{"formula": "Zn₃SSe₂", "sg": "Cmc2₁", "case": "-3% isotropic strain within the (100) plane", "xc": "MACE-MPA-0 (machine-learned potential)", "cell volume per atom [Å³/atom]": 22}
{"formula": "ordered Sn₀.₂₅Ge₀.₃₇₅Si₀.₃₇₅", "sg": "Cm", "xc": "GFN1-xTB (tight binding)", "cell volume per atom [Å³/atom]": 25}
{"formula": "yttrium scandium gallium nitride (YSc₂Ga₃N₆)", "sg": "P3m1", "case": "at a pressure of 9 GPa", "xc": "SevenNet-0 (machine-learned potential)", "cell volume per atom [Å³/atom]": 11}
{"formula": "PbYPS", "sg": "P4/mmm", "case": "+2.4% isotropic strain within the (001) plane", "xc": "r2SCAN", "cell volume per atom [Å³/atom]": 26}
{"formula": "wurtzite AlN", "sg": "P63mc", "xc": "r2SCAN", "cell volume per atom [Å³/atom]": 10, "lab value": "volume = 10.43 Å³/atom (diffraction)"}
{"formula": "ReTaS₂Se₂", "sg": "R3m", "xc": "PBE+D3(BJ)", "cell volume per atom [Å³/atom]": 19}
{"formula": "ScNbPS2", "sg": "R3m", "xc": "optB88-vdW", "cell volume per atom [Å³/atom]": 20}
{"formula": "niobium zirconium oxide (NbZrO₄)", "sg": "P4̄m2", "case": "-1% isotropic strain within the (110) plane", "xc": "PBE", "cell volume per atom [Å³/atom]": 11}
{"formula": "ReAuZn₂ intermetallic", "sg": "P4/mmm", "xc": "PBEsol", "cell volume per atom [Å³/atom]": 15}
{"formula": "magnesium ruthenium oxide (Mg₂RuO₄)", "sg": "Cmce", "xc": "PBEsol", "cell volume per atom [Å³/atom]": 11}
{"formula": "indium(II) telluride", "sg": "C2/m", "xc": "LDA", "cell volume per atom [Å³/atom]": 29, "lab value": "InTe (Fm-3m): volume = 29.22 Å³/atom (diffraction)"}
{"formula": "GaInSeTe", "sg": "Fmmm", "case": "+2.4% uniaxial strain parallel to [100]", "xc": "SevenNet-0 (machine-learned potential)", "cell volume per atom [Å³/atom]": 30}